crystal  symmetry  system  measured  method  mean atomic volume [Å^3/atom]
monoclinic Ta3NiSi4 (tantalum nickel silicide)  Pm  -  -  PBEsol  14.4
tetragonal ordered Cd0.5Zn0.5Cl2  I-4  -0.5% (100) biaxial strain  -  PET-MAD-S 1.6 (machine-learned potential)  28.3
rhombohedral GST124  R-3m  [1-100] axis strained uniaxially by -2.25%  -  MACE-MPA-0 (machine-learned potential)  30.3
Cu2ZnSnO4  I-4  -  -  PBE  13.6
monoclinic ordered W0.5Mo0.5O3  P2_1  +2% (001) biaxial strain  -  SevenNet-0 (machine-learned potential)  15.0
trigonal Ga4B2N3P3  P3m1  pressure: 6 GPa  -  rev-vdW-DF2  12.5
rhodium  -  -  volume = 13.75 Å³/atom (diffraction)  BLYP  14.9
orthorhombic intermetallic CoNiCu  Imm2  +1.5% (100) biaxial strain  -  PBEsol  10.9
monoclinic In5ScN6 (indium scandium nitride)  Cm  -  -  GFN1-xTB (tight binding)  14.5
CuAlCr2Se6  R3  -  -  PBEsol  19.0
wurtzite magnesium telluride  P6_3mc  -  volume = 33.00 Å³/atom (diffraction)  r2SCAN  33.8
C40 molybdenum disilicide  -  -  MoSi2 (I4/mmm): volume = 13.42 Å³/atom (diffraction)  PBEsol  13.2
tetragonal intermetallic Mo2CuNiAl8  P4/mmm  -3.6% (100) biaxial strain  -  EAM (force field)  20.0
trigonal WSSe  P-3m1  -  -  r2SCAN+rVV10  19.7
hexagonal ZrNi6Ge3Si3  P-6m2  -  -  PET-OMat-S (machine-learned potential)  13.0
hexagonal intermetallic Eu9W4Pd  P6_3/mmc  -  -  PBE+U  31.9
PbFCl-type BaFI  -  [110] axis strained uniaxially by -0.75%  unstrained BaFI (P4/nmm): volume = 28.74 Å³/atom (diffraction)  PBE  30.5
wurtzite indium arsenide  P6_3mc  -  InAs (F-43m): volume = 27.79 Å³/atom (diffraction)  r2SCAN  28.5
GeC7  P-43m  -  -  PBEsol  7.1
monoclinic HfZr2TiSi4 (hafnium zirconium titanium silicide)  Pm  +1.6% (100) biaxial strain  -  MACE-MPA-0 (machine-learned potential)  17.2
cubic strontium titanate  -  [001] axis strained uniaxially by +2%  unstrained SrTiO3 (Pm-3m): volume = 11.85 Å³/atom (diffraction)  PET-OMAD-S (machine-learned potential)  11.9
hexagonal Ni7Al2Ge2 (nickel aluminum germanide)  P-6m2  -  -  AM05  11.9
rhombohedral HgRuP2 (mercury ruthenium phosphide)  R3m  -  -  SevenNet-0 (machine-learned potential)  21.2
6H-silicon carbide  -  -  volume = 10.36 Å³/atom (6-layer polytype, diffraction)  GFN1-xTB (tight binding)  11.3